DFT results

Q: What does r²SCAN0 give for ordered Mg0.5Zn0.5O (space group R3m) ((10-10) biaxial strain, ε = +3.6%)?
A: The calculated lowest direct bandgap is 4.180 eV.
As measured, Mg0.5Zn0.5O (alloy, P63mc) has a band gap of 4.5 eV (film).

Q: What does GW (G0W0@PBE) give for ordered BeHgS0.5Te1.5 (space group Pmm2) (biaxially strained by -3% in the (001) plane, cell otherwise fixed)?
A: The calculated lowest direct bandgap is 0.699 eV.

Task: estimate the r²SCAN result for ordered In0.5Ga0.5BN2 (space group I-42m) ((110) biaxial strain, ε = +0.8%).
Answer: calculated lowest direct bandgap 2.203 eV

Q: What does TASK give for chalcopyrite CuBSe2 (space group I-42d)?
A: The calculated lowest direct bandgap is 2.109 eV.

Task: estimate the HISS result for wurtzite zinc selenide (space group P63mc) ((10-10) biaxial strain, ε = -3%).
Answer: calculated lowest direct bandgap 2.983 eV
In experiments on unstrained ZnSe (wurtzite, P63mc), the band gap is 2.83 eV (300 K, direct).

Q: What does WC give for calcium oxide (CaO) (space group P63/mmc) ((0001) biaxial strain, ε = +1.5%)?
A: The calculated lowest direct bandgap is 3.303 eV.
As measured, unstrained CaO (phase not stated) has a smallest direct gap of 6.93 eV (85 K, from exciton states).

Q: What does WC give for α-boron (space group R-3m) (P = 5 GPa)?
A: The calculated lowest direct bandgap is 1.718 eV.
As measured, B (amorphous) has a smallest direct gap of 2.08 eV (298 K, onset of direct absorption, tentative assignment, 0.37 um film, optical absorption).

Q: What does vdW-DF-cx give for Al1 Ga1 Mg1 O4 (space group R3m)?
A: The calculated lowest direct bandgap is 2.867 eV.

Task: estimate the CAM-B3LYP result for Mg2Sn2Se3Te (space group Cm) (-3% biaxial strain in the (100) plane, other dimensions held).
Answer: calculated lowest direct bandgap 2.985 eV

Task: estimate the mBEEF result for lithium azide (LiN3) (space group R-3m).
Answer: calculated lowest direct bandgap 4.721 eV

Q: What does MN12-SX give for GaBP2 (space group P-4m2) (-1% uniaxial strain along [001])?
A: The calculated lowest direct bandgap is 1.441 eV.

Q: What does r²SCAN+SOC give for H1 Mg1 P1 Ra1 (space group P3m1) (with the lattice vectors of RaMgAsH)?
A: The calculated lowest direct bandgap is 2.524 eV.

Task: estimate the MGGAC result for sodium tin trichloride (NaSnCl3) (space group Cmc21) (with the lattice vectors of NaSnBr3).
Answer: calculated lowest direct bandgap 3.277 eV

Task: estimate the GLLB-SC result for Pb1 S1 Se3 Zn3 (space group Pmm2) (with the lattice vectors of PbCd3SSe3).
Answer: calculated lowest direct bandgap 1.927 eV

Task: estimate the HSE result for B1 Ga3 In2 P6 (space group Pmm2).
Answer: calculated lowest direct bandgap 1.162 eV

Q: What does RS-DDH give for tetragonal copper(I) tetraiodomercurate(II) (-1.5% [001] uniaxial strain)?
A: The calculated lowest direct bandgap is 2.100 eV.
Experimentally, Cu2HgI4 (I-42m) has a band gap of 1.96 eV (film, optical measurement).